r2SCAN gives La₆In₅Bi in Immm, No. 71 an average volume per atom of 31.0 A^3/atom.
r2SCAN predicts that Mg4Cu2Ga5 in P2/m has an average volume per atom of 17.0 A^3/atom.
r2SCAN+U gives CdFe₃(CO₃)₄ in P1, No. 1 an average volume per atom of 10.5 A^3/atom.
r2SCAN+rVV10 gives Cs₃TlCa₂Br₉ in P-3m1, No. 164 an average volume per atom of 37.1 A^3/atom.
r2SCAN+rVV10 predicts that Dy₂Te₅O₁₃ in P-1, No. 2 has an average volume per atom of 15.0 A^3/atom. In experiments on it, the volume is 15.40 Å³/atom (diffraction).
r2SCAN+rVV10 predicts that rubidium copper trichloride (RbCuCl₃) in C2/c, No. 15 has an average volume per atom of 24.7 A^3/atom. In the lab, RbCuCl3 (Pbcn) shows a volume of 25.63 Å³/atom (diffraction).
r2SCAN+rVV10 gives La₈Bi₃Sb₃ in C2, No. 5 an average volume per atom of 33.3 A^3/atom.
r2SCAN predicts that Pt₂ZnAl₃ in Pmc2₁, No. 26 has an average volume per atom of 15.0 A^3/atom.
r2SCAN predicts that La₂Pd₃Sn₅ in Ibam, No. 72 has an average volume per atom of 23.6 A^3/atom.
r2SCAN+rVV10 predicts that PtTeSe in P2₁/m, No. 11 has an average volume per atom of 23.0 A^3/atom.
r2SCAN predicts that Cs₂CuF₆ in I4/mmm, No. 139 has an average volume per atom of 19.8 A^3/atom. As measured, Cs2CuF6 (Fm-3m) has a volume of 19.41 Å³/atom (diffraction).
r2SCAN predicts that HfNi₁₂Ga₃ in P4/mmm, No. 123 has an average volume per atom of 11.4 A^3/atom.